Formula  Symmetry  System  experiment  Method  Volume [Å³ per atom]
Ca$_2$HN  R$\bar{3}$m  -  Ca2HN (Fd-3m): volume 16.28 Å³/atom (293 K, diffraction)  PET-OMAD-S (machine-learned potential)  15.6
AgCuAl2O4  P-6m2  -2.4% biaxial strain in the (0001) plane  -  r2SCAN+rVV10  9.9
BaO$_3$  Aea2  at p = 2.5 GPa  -  PBE0+SOC  16.1
Cs$_2$H$_4$Mg  I4/mmm  -  Cs2H4Mg (Pnma): volume 23.59 Å³/atom (diffraction)  sX-LDA  17.7
GeSc$_2$Te  P6$_3$/mmc  +3.6% uniaxial strain parallel to [11$\bar{2}$0]  -  optPBE-vdW  24.1
ZrO2  P42/nmc  -  volume 11.13 Å³/atom (diffraction)  PBEsol  11.1
AlAs$_2$Ga$_3$P$_2$  Pmm2  at p = 1 GPa  -  GFN1-xTB (tight binding)  22.3
Au$_4$HfZn  P$\bar{1}$  -  -  HSE06  17.6
Al$_2$Ca$_2$Se$_5$  P$\bar{3}$m1  -  -  HSE06+D3  26.0
LiYI4  P2/m  -  -  optB88-vdW  37.6
Sn2Si3C4Ge  R3m  -  -  HSEsol  14.1
BiInO$_4$  Cmmm  +1.5% (001) biaxial strain  -  LDA  13.4
F$_6$SnTi  Fm$\bar{3}$m  -  -  PBEsol  19.2
Be$_2$Se$_3$Zn  Cc  -  -  PBEsol  18.5
O$_2$PbSr  P4mm  -  -  rVV10  18.6
AuNb$_6$Pt  Pm$\bar{3}$  -  -  PET-OMAD-S (machine-learned potential)  17.1
Ga2O3  Pbcn  -2% uniaxial strain along [001]  unstrained Ga2O3 (C2/m): volume 10.44 Å³/atom (273 K, diffraction)  r2SCAN+rVV10  9.2
AlGa$_2$InP$_4$  P$\bar{4}$2m  -  -  GFN1-xTB (tight binding)  22.9
AsIn$_5$NP$_3$  R3m  -  -  PBEsol  23.8
Bi$_2$CsRbS$_4$  C2  -  -  HSE06  36.8
r-BN  R3m  -0.75% (0001) biaxial strain  unstrained BN (F-43m): volume 5.91 Å³/atom (diffraction)  rev-vdW-DF2  8.8
Al$_3$InP$_3$Sb  R3m  -  -  PBEsol  23.7
Br$_3$Rh  C2/m  at p = 4 GPa  -  r2SCAN+D3(BJ)  23.2
cubic CdTe  -  +3% uniaxial strain parallel to [110]  unstrained CdTe (F-43m): volume 34.01 Å³/atom (diffraction)  LDA  33.8
IrNb$_3$  Pm$\bar{3}$n  +1% (001) biaxial strain  unstrained IrNb3 (Pm-3n): volume 16.92 Å³/atom (diffraction)  MACE-MPA-0 (machine-learned potential)  17.6
Br$_2$CdH$_4$O$_2$  C2/m  -  -  SevenNet-0 (machine-learned potential)  18.1
SrYZn$_2$  Fm$\bar{3}$m  -  -  WC  24.3
CdLi$_2$Se$_4$Si  I$\bar{4}$  -  -  OFR2  23.7
Pt$_3$V$_2$  I4/mmm  -  -  LDA  13.8
IPRb$_4$  R$\bar{3}$m  -  -  PBEsol  48.6
CdGaAsSe  R3m  -  -  r2SCAN+rVV10  25.1
ScRh3  Pm-3m  -  volume 14.93 Å³/atom (diffraction)  SCAN  14.8